{"compound": "BaSrCu2S3", "space_group": "I4mm", "method": "r2SCAN", "theoretical band gap [eV]": 1.79}
{"compound": "tetragonal Ga3 Pt1 V4", "space_group": "P-4m2", "method": "PBEsol", "formation energy [eV per atom]": -0.33}
{"compound": "orthorhombic Mn3 P4 Y2", "space_group": "Cmc21", "method": "r2SCAN+rVV10", "formation energy [eV per atom]": -1.09}
{"compound": "monoclinic Al1 Bi1 K1", "space_group": "P21/m", "method": "r2SCAN", "volume [Å³ per atom]": 35.1}
{"compound": "orthorhombic N1 Ti4", "space_group": "Cmmm", "system": "(010) surface", "method": "r2SCAN", "work function [eV]": 3.87}
{"compound": "rhombohedral Fe3 Ge4 Ni1", "space_group": "R3", "method": "r2SCAN", "formation energy [eV per atom]": 0.05}
{"compound": "monoclinic Cu1 Na2 O2", "space_group": "C2/m", "method": "r2SCAN+U", "magnetic moment [μB per atom]": 0.00}
{"compound": "orthorhombic ordered Ba0.75Ca0.25O", "space_group": "Amm2", "system": "(031) surface", "method": "r2SCAN", "surface energy [J/m²]": 0.54}
{"compound": "monoclinic In1 Pt1 Si2", "space_group": "P21/c", "method": "r2SCAN", "formation energy [eV per atom]": -0.33}
{"compound": "orthorhombic B4 Ce1 Co1", "space_group": "Cmmm", "method": "r2SCAN", "shear modulus [GPa]": 159.9, "Young's modulus [GPa]": 378}
{"compound": "trigonal Ag4 Te4 W1", "space_group": "P-3m1", "method": "r2SCAN+rVV10", "magnetic moment [μB per atom]": 0.00}
{"compound": "AgCd2InS4", "space_group": "Pmn21", "method": "r2SCAN+rVV10", "bulk modulus [GPa]": 62}
{"compound": "hexagonal Bi2 O3", "space_group": "P64", "method": "a fit to the RPA's screening (on r2SCAN's bands)", "inverse range of the screening [Å⁻¹]": 1.09}
{"compound": "perovskite CaMnO3", "space_group": "Pnma", "method": "r2SCAN", "largest altermagnetic splitting [eV]": 0.14, "mean altermagnetic splitting [eV]": 0.026, "lead of the best altermagnetic order over the best other [meV per magnetic atom]": 1.2}
{"compound": "tetragonal Ge2 Y1 Zn4", "space_group": "P4/nbm", "method": "r2SCAN", "formation energy [eV per atom]": -0.25}
{"compound": "monoclinic FeO(OH)·H2O", "space_group": "P21/c", "method": "r2SCAN+U+rVV10", "shear modulus [GPa]": 56, "Young's modulus [GPa]": 142}
{"compound": "triclinic Au1 F8 Ir2 O2", "space_group": "P-1", "method": "r2SCAN", "magnetic moment [μB per atom]": 0.00}
{"compound": "Mg3CrTi2N6", "space_group": "P2/c", "method": "PBEsol", "volume [Å³ per atom]": 9.4}
{"compound": "tetragonal Ge1 Pt4", "space_group": "P4/nmm", "method": "r2SCAN", "formation energy [eV per atom]": -0.25}
{"compound": "wurtzite BeS", "space_group": "P63mc", "method": "r2SCAN", "volume [Å³ per atom]": 14.5}
{"compound": "orthorhombic Al1 Bi2 Cu1 S5", "space_group": "Cmc21", "method": "r2SCAN+rVV10", "theoretical band gap [eV]": 0.48}
{"compound": "tetragonal Ba1 Mn2 P1 Sb1", "space_group": "I4mm", "method": "r2SCAN", "formation energy [eV per atom]": -0.87}
{"compound": "hexagonal Ag5 Cs1 Ni3", "space_group": "P6/mmm", "method": "r2SCAN", "volume [Å³ per atom]": 22.4}
{"compound": "orthorhombic S1 Te2 Y2", "space_group": "Pnma", "method": "r2SCAN+rVV10", "density [g/cm³]": 5.72, "energy above competing phases [meV/atom]": 81, "cohesive energy [eV/atom]": 5.21}
{"compound": "tetragonal O4 Pb2 Ti1", "space_group": "P42/mbc", "method": "r2SCAN+rVV10", "magnetic moment [μB per atom]": 0.00}
{"compound": "tetragonal Al1 O4 Ru1", "space_group": "I41md", "method": "r2SCAN", "magnetic moment [μB per atom]": 0.00}
{"compound": "BiGaO3", "space_group": "P63/mmc", "method": "r2SCAN", "magnetic moment [μB per atom]": 0.00}
{"compound": "Sr3La2As4", "space_group": "P41212", "method": "r2SCAN", "density [g/cm³]": 5.21, "energy above competing phases [meV/atom]": 45, "cohesive energy [eV/atom]": 4.28}
{"compound": "triclinic Au2 O6 Ru1 Sc1", "space_group": "P-1", "method": "r2SCAN", "magnetic moment [μB per atom]": 0.00}
{"compound": "Al2HfS5", "space_group": "P-3m1", "method": "r2SCAN+rVV10", "volume [Å³ per atom]": 20.6}
{"compound": "monoclinic O4 Pd1 Te1", "space_group": "P2/m", "method": "HSE06", "theoretical band gap [eV]": 1.89}
{"compound": "FeBe2", "space_group": "Fd-3m", "lab value": "FeBe2 (P63/mmc): saturation moment per atom 0.65 μB (magnetization)", "method": "r2SCAN", "largest atomic moment [μB]": 2.44, "magnetisation [T]": 0.98, "size of the spin polarisation at Fermi level [%]": 36, "lead of parallel spins over the best other order [meV per magnetic atom]": 109}